{"formula": "Au2Al2Se3Te", "sg": "C2, No. 5", "case": "P = 6 GPa", "xc": "PBEsol", "remark": "doubtful", "static dielectric constant ε_0": 16.5}
{"formula": "Zn3SeS2", "sg": "Cc, No. 9", "xc": "r2SCAN", "static dielectric constant ε_0": 8.9}
{"formula": "MgZn3S4 (magnesium zinc sulfide)", "sg": "P-43m, No. 215", "xc": "LDA", "static dielectric constant ε_0": 8.3}
{"formula": "CaAl4O7 (calcium aluminum oxide)", "sg": "C2/c, No. 15", "xc": "PBEsol", "static dielectric constant ε_0": 14.1, "measured": "static permittivity 8.45 (powder, microwave dielectric measurement)"}
{"formula": "Ca2LaNbO6 (calcium lanthanum niobium oxide)", "sg": "R3, No. 146", "case": "biaxially strained by -1% in the (0001) plane", "xc": "PBEsol", "static dielectric constant ε_0": 21.1, "measured": "unstrained Ca2LaNbO6 (P21/c): static permittivity 20.6 (ceramic, at 9.4 GHz)"}
{"formula": "InScGaAl2N5", "sg": "Cm", "xc": "PBEsol", "static dielectric constant ε_0": 10.9}
{"formula": "Mg2HgZn2Se5", "sg": "I-4m2", "xc": "r2SCAN", "static dielectric constant ε_0": 10.8}
{"formula": "geikielite (MgTiO3)", "sg": "R-3", "xc": "PBEsol", "static dielectric constant ε_0": 19.0, "measured": "static permittivity 17 (ceramic, at 1 MHz)"}
{"formula": "Ca2AlGaSb2O10", "sg": "C2, No. 5", "xc": "PBEsol", "static dielectric constant ε_0": 13.3}
{"formula": "InGaS2Te", "sg": "Cc, No. 9", "xc": "PBEsol", "static dielectric constant ε_0": 9.8}
{"formula": "Zn4SSe3", "sg": "I-42m, No. 121", "case": "[001] axis strained by +2%, remaining dimensions unchanged", "xc": "r2SCAN", "static dielectric constant ε_0": 9.5}
{"formula": "MgCdO2 (magnesium cadmium oxide)", "sg": "R3m, No. 160", "case": "P = 4 GPa", "xc": "SOGGA", "remark": "doubtful", "static dielectric constant ε_0": 8.5}